First-principles data

Calculations on Y4AsBiSb2 (Cmmm, no. 65) (-2.4% biaxial strain in the (001) plane) with r2SCAN meta-GGA yield a distance from bismuth to the furthest atom in its first coordination sphere of 3.143 angstrom and an out-of-plane strain normal to (001) of 1.685 %.
Calculations on Ti4Al3 (P6/mmm, no. 191) with MS0 yield a formation energy per atom of -0.36 eV/atom.
Calculations on NdFeSi3 (Fmm2, no. 42) with DFT (PBEsol) yield a b of 5.723 angstrom, a lattice parameter c of 9.639 angstrom, a density of 5.997 g cm⁻³, an avg. NN distance rNN of 2.366 angstrom and an average bond length from Nd to its 17 closest atoms of 3.127 angstrom.
With DFT (PBEsol), we obtain for Mg2LaHgP3 (P63/mmc) (-1.2% uniaxial strain along [11-20]) a cell parameter a of 4.252 angstrom, a lattice parameter c of 21.12 angstrom, a density of 4.875 g cm⁻³, an avg. NN distance rNN of 2.603 angstrom, a shortest La–neighbor distance in the first coordination shell of 2.967 angstrom and a distance from lanthanum to the furthest atom in its first coordination sphere of 2.985 angstrom.
Calculations on Na3H2F (P-3m1, no. 164) with vdW-DF-cx (remark: without LO-TO splitting) yield a highest phonon wavenumber at q = 0 (without LO–TO splitting) of 919 cm⁻¹.
Calculations on Cu2ZrSTe2 (C2/m, no. 12) with DFT (PBEsol) yield a formation energy per atom of -0.66 eV/atom.
Calculations on Ca2Mg2Ag3AuZn2 (C2, no. 5) with r2SCAN meta-GGA yield a density of 6.081 g cm⁻³, an avg. NN distance rNN of 2.799 angstrom, a cell parameter a of 5.846 angstrom, a b of 12.51 angstrom, a lattice parameter c of 5.831 angstrom and an interaxial angle β in the conventional cell of 92.44 deg.
With DFT (PBEsol), we obtain for LiYS2 (P-3m1, no. 164) a formation energy per atom of -1.87 eV/atom.
With HSE06 hybrid DFT, we obtain for Sc2GaAlN4 (P2/m) (-1% uniaxial strain along [100]) a theoretical Eg^dir of 2.226 eV.
Calculations on chalcopyrite AgAlSe2 (I-42d) with r2SCAN meta-GGA yield a cell parameter a of 5.997 angstrom, a lattice parameter c of 10.93 angstrom, a density of 4.948 g cm⁻³, an avg. NN distance rNN of 2.462 angstrom and an average bond length from Se to its 4 closest atoms of 2.529 angstrom. Experimentally, it has a = 5.968 Å and a density of 5.07 g/cm³ (chalcopyrite, X-ray).
With DFT (PBEsol), we obtain for Zr2AgIn (Pmm2, no. 25) a resistivity ρ at 300 K of 45.5 μΩ·cm.
With GW (G0W0@r2SCAN), we obtain for bismuthinite (Bi2S3) (Pnma) (-0.75% biaxial strain in the (100) plane) a theoretical Eg^dir of 1.889 eV. Experimentally, Bi2S3 (Pnma) has a smallest direct gap of 1.7 eV (electrodeposited film).